First-principles data

According to DFT-HSE06, CoNiAgAl3 (No. 139) has a volume of 13.1 Å³ per atom.
According to DFT (LDA), AlSiTe (C2/m) has a volume of 26.1 Å³ per atom.
According to MACE-MPA-0 (machine-learned potential), ZrInSn (No. 63) has a volume of 22.9 Å³ per atom.
At the PET-OMAD-S+D3(BJ) (machine-learned potential) level, Ca2MnRe3O16 (No. 8) shows a volume of 15.0 Å³ per atom.
According to DFT-PBEsol, NbCu2Al (No. 123) has a volume of 13.6 Å³ per atom.
According to DFT-PBEsol, Ti3Sn2N5 (C2/m) has a volume of 11.9 Å³ per atom.
According to r2SCAN+D4, In3AsSb2 (C2/m) has a volume of 26.9 Å³ per atom.
At the vdW-DF3-opt1 level, 2H-SiC (P63mc) shows a volume of 10.5 Å³ per atom. In the lab, it shows a volume of 10.34 Å³/atom (diffraction).
At the SOGGA11 level, Be2Si2AsP3 (No. 6) shows a volume of 17.0 Å³ per atom.
According to rev-vdW-DF2, Lu4In2C3At6 (No. 12) has a volume of 26.5 Å³ per atom.
At the r2SCAN+D3(BJ) level, Mg2Ga2S5 (No. 164) shows a volume of 19.8 Å³ per atom.
At the DFT-r2SCAN level, caesium selenide (No. 43) shows a volume of 48.2 Å³ per atom.